NdNi2Ge2 (I4/mmm): theory against experiment

Lattice constant c: calculated: DFT (PBEsol) 9.888 Å; DFT (PBE) 10 Å | expt.: 9.835 Å (powder X-ray diffraction); 9.842 Å (CeAl2Ga2 type)
Lattice constant a: calculated: DFT (PBE) 4.137 Å; DFT (PBEsol) 4.051 Å | expt.: 4.12 Å (powder X-ray diffraction); 4.115 Å (CeAl2Ga2 type)